First-principles data

r2SCAN predicts that Ca2MnN3 (space group Cmce, no. 64) has a computed band gap of 0.54 eV.
r2SCANh gives MgBe2Te3 (space group Cmc21, no. 36) a computed band gap of 3.34 eV.
r2SCAN gives Sr3Bi2Se6 (space group C2/m, no. 12) a computed band gap of 1.09 eV.
HSE06 predicts that LiSbO3 (space group R-3) has a computed band gap of 4.90 eV.
r2SCAN+rVV10 gives TbCrTeO6 (space group P-31c, no. 163) (remark: 4f levels left out) a computed band gap of 2.73 eV.
Measurements on GeSe2 (amorphous) find an optical gap of 2.24 eV (298 K, approximate). r2SCAN+rVV10 gives GeSe2 (space group P42/nmc) a computed band gap of 0.50 eV.
r2SCAN gives ScAg2Ga (space group Fm-3m) a computed band gap of 0.00 eV.
r2SCAN gives Bi3Al5O12 (space group Ia-3d) a computed band gap of 3.65 eV.
HSE06 predicts that Tl2Zr3S6 (space group C2/m) has a computed band gap of 0.00 eV.
GW (G₀W₀@r2SCAN) gives Mg2SnGeN4 (space group Pmn21, no. 31) (start: r²SCAN) a computed band gap of 3.08 eV.
HSE06 with spin-orbit coupling predicts that Rb2SiS3 (space group C2/m, no. 12) has a computed band gap of 3.91 eV.
HSE06 gives SiN2 (space group Pa-3) a computed band gap of 6.73 eV.
r2SCAN predicts that V5Au (space group P-3c1, no. 165) has a computed band gap of 0.00 eV.
r2SCAN+rVV10 predicts that KScSe4 (space group P4/nbm, no. 125) has a computed band gap of 0.44 eV.
DD-RSH-CAM with spin-orbit coupling gives LaSbS3 (space group P21/c, no. 14) a computed band gap of 2.70 eV.
HSE06 gives Al2TeSe (space group P-6m2) a computed band gap of 1.56 eV.
r2SCAN predicts that Cu2NiO3 (space group Pmmn, no. 59) has a computed band gap of 1.08 eV.
HSE06 predicts that LiScSeS (space group P3m1, no. 156) has a computed band gap of 2.62 eV.
GW (G₀W₀@r2SCAN) gives N2O (space group Pnma) a computed band gap of 11.12 eV.
HSE06 gives Gd2GeB2O8 (space group P21/c, no. 14) a computed band gap of 5.85 eV.
HSE06 predicts that BiInS2 (space group P21/c, no. 14) has a computed band gap of 0.90 eV.
HSE06 predicts that Hg4Te3S (space group P-4m2, no. 115) has a computed band gap of 0.00 eV.
r2SCAN+rVV10 gives Heusler Co2ZrAl a computed band gap of 0.00 eV.
r2SCANh gives CaTm2Te4 (space group P2/m) (remark: 4f levels left out) a computed band gap of 1.42 eV.
HSE06 predicts that Sr2CdAs2 (space group Cmc21) has a computed band gap of 1.19 eV.
r2SCAN gives orthorhombic strontium cerium oxide a computed band gap of 2.58 eV.
HSE06 gives Ca2Ta2O7 (space group Fd-3m) a computed band gap of 3.79 eV.
r2SCAN+rVV10 predicts that Ti3InB (space group Pm-3m, no. 221) has a computed band gap of 0.00 eV.
HSE06 predicts that K2TeOF4 (space group Cmcm, no. 63) has a computed band gap of 6.41 eV.
HSE06 predicts that monazite-type CaSO4 (space group P21/c) has a computed band gap of 8.21 eV.
HSE06+D3 predicts that zinc phosphorus triselenide (space group C2/m, no. 12) has a computed band gap of 2.30 eV.
Experimentally, Bi4Si3O12 (I-43d) has an optical gap of 4.35 eV (single crystal, transmission cut-off wavelength). r2SCAN predicts that Bi4Si3O12 (space group I-43d) has a computed band gap of 4.56 eV.